Within MACE-MPA-0 (machine-learned potential), ordered Si0.5Ge0.5 in R-3m ((0001) biaxial strain, ε = -0.75%) is found to have a mean atomic volume of 21.4 Å³ per atom. Within PET-OMat-S (machine-learned potential), LiGePSe in R3m is found to have a mean atomic volume of 22.1 Å³ per atom. Within PBEsol, HgLi2Se2 in I4/mmm is found to have a mean atomic volume of 23.3 Å³ per atom. Within PBEsol, YSc2InN in P4/mmm is found to have a mean atomic volume of 18.7 Å³ per atom. Experimentally, NbSrO3 (Pnma) has a volume of 13.07 Å³/atom (diffraction). Within PBEsol, NbSrO3 in P4/mbm is found to have a mean atomic volume of 12.9 Å³ per atom. Within r2SCAN+SOC, Y2Au2Ga in Cmmm is found to have a mean atomic volume of 22.1 Å³ per atom. Hf4AlC2Te in P-6m2 was studied in PBEsol, where its mean atomic volume equals 16.7 Å³ per atom. In the lab, unstrained GeO2 (P42/mnm) shows a volume of 9.22 Å³/atom (diffraction). Within PET-OMat-S (machine-learned potential), GeO2 in Ima2 (+2% uniaxial strain along [100]) is found to have a mean atomic volume of 19.8 Å³ per atom.